{"compound": "Sc2RuIn", "space_group": "P4/mmm", "system": "4.5 GPa", "method": "r²SCAN", "remark": "without LO-TO splitting", "top optical phonon [cm-1]": 312}
{"compound": "MgTaNi2", "space_group": "P4/mmm", "method": "HSE03", "calculated band gap [eV]": 0.00}
{"compound": "ZnSe", "space_group": "R3m", "system": "-2% (0001) biaxial strain", "method": "HSE", "lattice constant a [Å]": 3.948, "lattice constant c [Å]": 40.05, "density [g/cm³]": 5.320, "mean distance to the nearest neighbour [Å]": 2.441, "shortest distance from Se to its first shell of neighbours [Å]": 2.441, "longest distance from Se to its first shell of neighbours [Å]": 2.466, "lab value": "unstrained ZnSe (zincblende, F-43m): density 5.27 g/cm³"}
{"compound": "BeCd4Se5", "space_group": "I-4", "method": "PBEsol+D3(BJ)", "mean electron mass [m_e]": 0.08}
{"compound": "SnPb2SiO8", "space_group": "P2/m", "method": "HSE", "calculated smallest direct gap [eV]": 1.635}
{"compound": "LiBSiO4", "space_group": "I-4", "method": "r²SCAN", "energy of formation [eV/atom]": -2.81}
{"compound": "BaCuAgSnS3Se", "space_group": "P1", "method": "GGA-PBEsol", "volume [Å³/atom]": 24.3}
{"compound": "Zn2Cd2Se3Te", "space_group": "Pm", "method": "PET-OMat-S (machine-learned potential)", "volume [Å³/atom]": 28.2}
{"compound": "KGaSe2", "space_group": "I4/mcm", "method": "GGA-PBEsol", "lowest optical phonon at the zone centre (negative if imaginary) [cm⁻¹]": 80.07, "mean electronic relative permittivity": 5.880, "long-wavelength refractive index (mean over directions)": 2.425, "birefringence (extraordinary less ordinary index)": 0.368}
{"compound": "ZrAgCu", "space_group": "I4mm", "method": "HSE", "volume [Å³/atom]": 17.3}
{"compound": "MoF3", "space_group": "R-3c", "method": "HSE", "remark": "not the ground state", "lowest optical phonon at the zone centre (negative if imaginary) [cm⁻¹]": 104.8}
{"compound": "BiSbAs2", "space_group": "R3m", "method": "r2SCAN+D3(BJ)", "volume [Å³/atom]": 28.0}
{"compound": "Pd2In3", "space_group": "P-3m1", "system": "+1% [11-20] uniaxial strain", "method": "HSE", "remark": "doubtful: differences from other cells or methods may come from unequal k-meshes, smearings or other settings; without LO-TO splitting", "top optical phonon [cm-1]": 186}
{"compound": "Ba2Zn2AsSbF2", "space_group": "P4mm", "system": "-1% [100] uniaxial strain", "method": "HSE", "calculated smallest direct gap [eV]": 0.552, "energy relative to the unstrained cell [meV/atom]": 0.627, "uniaxial stress, positive in tension [GPa]": -0.883}
{"compound": "Sr2Pd2Mn2SiGe3", "space_group": "C2", "method": "GGA-PBEsol", "density of states within about 0.4 eV of the Fermi level [states/eV per atom]": 0.575, "spin polarisation near the Fermi level [%]": 6.92, "shear modulus (Hill average) [GPa]": 44.59, "Young's modulus (Hill average) [GPa]": 113.1, "highest zone-centre vibration of the computed cell [cm⁻¹]": 326.7, "largest spin moment on one atom [μB]": 3.063}
{"compound": "K2SnH6", "space_group": "P-3m1", "method": "GGA-PBEsol", "hole mass (harmonic mean over directions) [m_e]": 0.677, "shear modulus (Hill average) [GPa]": 13.66, "Young's modulus (Hill average) [GPa]": 33.37, "elastic constant C11 [GPa]": 44.41, "elastic constant C12 [GPa]": 11.87}
{"compound": "Cs4Au2SbP", "space_group": "Amm2", "method": "GGA-PBEsol", "bulk modulus [GPa]": 17}
{"compound": "Nb", "space_group": "Pm-3n", "method": "HISS", "volume [Å³/atom]": 18.4, "lab value": "Nb (Im-3m): volume 18.07 Å³/atom (diffraction)"}
{"compound": "TaNb2Sb3", "space_group": "Imm2", "system": "3 GPa", "method": "GGA-PBEsol", "volume [Å³/atom]": 20.3}
{"compound": "beta-As2Te3", "system": "-0.8% (0001) biaxial strain", "method": "r2SCAN+D3(BJ)", "energy relative to the unstrained cell [meV/atom]": 1.082, "mean in-plane stress, positive in tension [GPa]": -0.785}
{"compound": "LaPbO2Cl", "space_group": "I4mm", "method": "SevenNet-l3i5 (machine-learned potential)", "elastic constant C44 [GPa]": 3.46, "Poisson's ratio (Hill average)": 0.300, "longitudinal speed of sound in a polycrystal [km/s]": 2.627, "transverse speed of sound in a polycrystal [km/s]": 1.405, "elastic Debye temperature [K]": 165.8}
{"compound": "ZrPt2Cu", "space_group": "I4/mmm", "method": "PET-OMAD-S (machine-learned potential)", "energy of formation [eV/atom]": -0.84}
{"compound": "NiAs-type IrSn", "system": "+0.5% (11-20) biaxial strain", "method": "r²SCAN", "lowest optical phonon at the zone centre (negative if imaginary) [cm⁻¹]": 101.0}
{"compound": "RhCu2Ga", "space_group": "P4/mmm", "method": "r²SCAN", "phonon-limited resistivity at 300 K [μΩ cm]": 10.9}